Simulation summary

Q: What does r2SCANh+D4 give for Ag4BrI3 (P3m1)?
A: The calculated largest gap near EF is 2.296 eV and the calculated ε(lowest unoccupied) − ε(highest occupied) is 2.296 eV.

Task: estimate the revPBE result for Sc3InAlN5 (Cm).
Answer: calculated largest gap near EF 1.226 eV and calculated ε(lowest unoccupied) − ε(highest occupied) 1.226 eV

Q: What does vdW-DF-cx give for a neutral Ga antisite on the As site (next to 4 Ga) in ordered Ga0.8Al0.2As (Imm2) (supercell size: 30 atoms)?
A: The calculated largest gap near EF is 0.333 eV and the calculated ε(lowest unoccupied) − ε(highest occupied) is 0.000 eV.
In experiments on Ga0.8Al0.2As (alloy, F-43m), the band gap is 1.76 eV (film, low temperature, -400 mV bias, photocurrent onset).

Task: estimate the PBE result for a neutral N-site vacancy (site 1 of 6) in In2GaN3 (P3m1) (supercell size: 36 atoms).
Answer: calculated largest gap near EF 0.336 eV and calculated ε(lowest unoccupied) − ε(highest occupied) 0.000 eV

Task: estimate the WC result for GaAl2N3 (P3m1).
Answer: calculated largest gap near EF 2.982 eV and calculated ε(lowest unoccupied) − ε(highest occupied) 2.982 eV
When GaAl2N3 (alloy, P63mc) is measured, the band gap is 4.87 eV (film, optical transmittance and reflectance).

Q: What does HSEsol give for an Au atom occupying a Mg lattice site (site 3 of 7) in CdMg7S6Te2 (P3m1) (dopant: Au, 14.3%)?
A: The calculated largest gap near EF is 0.214 eV and the calculated ε(lowest unoccupied) − ε(highest occupied) is 0.000 eV.

Q: What does PBEsol give for a neutral P antisite on the Ga site in GaP (supercell size: 32 atoms)?
A: The calculated largest gap near EF is 0.516 eV and the calculated ε(lowest unoccupied) − ε(highest occupied) is 0.184 eV.
In experiments on GaP (F-43m), the band gap is 2.24 eV (p-type).

Task: estimate the HSE06 result for Sc2Y3AlN6 (P2/m).
Answer: calculated largest gap near EF 1.214 eV and calculated ε(lowest unoccupied) − ε(highest occupied) 1.214 eV